DFT results

Within r²SCAN, B2 CoGa is found to have a crystal density of 9.17 g/cm³, an energy above the convex hull of competing phases of -10 meV per atom, an atomisation energy per atom of 3.97 eV/atom and a DOS at the Fermi level of 0.31 per eV per atom.
strontium fluoroberyllate (SrBeF4) (P21/c) was studied in r²SCAN, where its crystal density equals 3.77 g/cm³, its energy above the convex hull of competing phases equals -55 meV per atom and its atomisation energy per atom equals 5.45 eV/atom.
Within r²SCAN, Nb4WC5 (I4/m) is found to have a volume of 11.1 Å³/atom.
Within r²SCAN+rVV10, GdInBr6 (C2) (remark: the magnetic order is undecided) is found to have a net magnetic moment μ of 0.88 Bohr magnetons per atom.
Within HSE, F8 Mg2 O6 S2 Si1 (C2/m) is found to have a calculated minimum direct band gap of 8.45 eV.
Within vdW-DF-cx, Bi3 Na2 O13 Re1 Sr1 (P-3) is found to have a crystal density of 6.18 g/cm³ and an energy above the convex hull of competing phases of 29 meV per atom.
Ca1 Na2 Si1 (F-43m) was studied in r²SCAN, where its volume equals 24.3 Å³/atom.
Ni5Pd (Cmmm) was studied in r²SCAN, where its shear modulus equals 92 GPa and its elastic modulus equals 240 GPa.
La1 N4 Pa1 Ti2 (Pmmn) was studied in r²SCAN, where its net magnetic moment μ equals 0.00 Bohr magnetons per atom.
Within DFT-LDA, Ag8 O27 Ru8 (C222) (compare: elements) is found to have a LDA equilibrium volume of 11.32 Å³/atom, a LDA formation energy of -0.887 eV/atom and a largest atomic magnetic moment in the local density approximation of 0.00 μ_B.
Ag1 Al1 Mg2 Te4 (I-42m) (face: (1 0 2)) was studied in a search for surface states (r²SCAN+rVV10), where its calculated surface bandgap Eg equals 1.95 eV.
P2 S2 Sc2 Tl1 Zr1 (P63/mmc) was studied in r²SCAN, where its net magnetic moment μ equals 0.00 Bohr magnetons per atom.
C1 Co1 Ge2 Ta3 (Fd-3m) was studied in r²SCAN, where its volume equals 13.7 Å³/atom.
Bi1 Ga1 Hf2 O16 Pb1 Ti3 (P-1) was studied in r²SCAN+rVV10, where its shear modulus equals 73 GPa and its elastic modulus equals 192 GPa.
Bi4 O7 (P-1) was studied in r²SCAN+D4, where its formation energy from the elements equals -1.25 eV/atom.
Within HSE, Cs1 Ga1 O4 Ti1 (Pna21) is found to have a calculated minimum direct band gap of 6.05 eV and a calculated energy gap including spin-orbit interaction of 6.05 eV.
Within HSE, Bi2TeS2 (R3m) is found to have a calculated band gap of 1.00 eV.
Within r²SCAN, Au2 O6 Zn3 (Cccm) is found to have a net magnetic moment μ of 0.00 Bohr magnetons per atom.
Within r²SCAN, Cu3 Mg1(11-26) (R-3m) is found to have an E_vac − EF of 4.19 eV.
Within a Pourbaix diagram (r²SCAN, with tabulated energies of ions and oxides), GdGaO3 (Pnma) (pH: 7) is found to have a Pourbaix decomposition energy at pH 7 and 1.76 V of 0.10 eV/atom, a mole fraction of constituent elements other than O and H leached or evolved as gas at 1.76 V, pH 7 of 50 % and a volume ratio of oxygen-containing solid products to the parent phase at pH 7 and 1.76 V of 0.5.
Al1 Ge2 Te3 Zr3 (Pmmn) was studied in r²SCAN+rVV10, where its volume equals 21.7 Å³/atom.
Within r²SCAN, In1 La1 Pt1 (P-62m) is found to have a shear modulus of 31 GPa and an elastic modulus of 85 GPa.
YMo3O11 (P21) was studied in r²SCAN+U (remark: the magnetic order is undecided), where its largest local moment equals 0.83 μ_B, its magnetic polarization J equals 0.05 T and its energy by which FM order is favored over the best competing order equals 0.0 meV per magnetic atom.
Within HSE06+D3, Cu2 La1 Li1 Se3 (Pnma) is found to have a calculated minimum direct band gap of 1.80 eV, a calculated energy gap including spin-orbit interaction of 1.70 eV, a crystal density of 6.39 g/cm³ and an energy above the convex hull of competing phases of 71 meV per atom.
Within r²SCAN, Ge2 O6 Ti1 (Pbcn) is found to have a volume of 9.6 Å³/atom.
Within RPA on RPBE's orbitals, for r²SCAN's lowest face, periclase (magnesium oxide) is found to have a RPA surface energy of 1.06 J/m².
Bi1 In1 O8 Sn2 Zn8 (Cm) (spin-paired calculation) was studied in r²SCAN+rVV10, where its crystal density equals 6.71 g/cm³, its atomisation energy per atom equals 3.65 eV/atom and its DOS at the Fermi level equals 0.07 per eV per atom.
Within r²SCAN, Ba3Al12S20 (Pmn21) is found to have a volume of 23.2 Å³/atom.
Within r²SCAN, Co1 Ge48 Ti47 (Pm) is found to have a crystal density of 6.30 g/cm³, an energy above the convex hull of competing phases of 54 meV per atom, an atomisation energy per atom of 4.88 eV/atom and a DOS at the Fermi level of 0.31 per eV per atom.
Ga2 Ge1 Pd4 Rh1(100) (Pbam) was studied in r²SCAN+rVV10, where its E_vac − EF equals 4.61 eV.
Cu5 U1(111) (F-43m) was studied in RPBE, where its adsorption energy of atomic carbon at the GGA-RPBE level equals 1.99 eV.
Within HSE, Ba1 La2 O4 (P1) is found to have a calculated minimum direct band gap of 4.54 eV, a calculated energy gap including spin-orbit interaction of 4.51 eV, a crystal density of 5.56 g/cm³ and an energy above the convex hull of competing phases of 37 meV per atom.